Calculated properties

Formula  Space group  Method  Result  expt.
defect chalcopyrite ZnGa₂S₄  I4̄, #82  vdW-DF-cx  lattice parameter along the a axis 5.264 Å; lattice parameter c 10.352 Å  a = 5.274, c = 10.44 Å (defect chalcopyrite, 298 K, structure uncertain)
α-SnSe  -  PBE0  theoretical minimum vertical gap between the valence and conduction bands 2.06 eV  smallest direct gap 1.07 eV (orthorhombic (GeS-type, Pnma), single crystal, 20 K, photoreflectance)
1T-ZrS₂  -  vdW-DF2  heat of formation -1.72 eV/atom  formation enthalpy -138 kcal/mol (298 K)
KIn(TeO₃)₂  Pnma, #62  RPBE  atomic volume 18.9 A^3/atom  volume 16.01 Å³/atom (298 K, diffraction)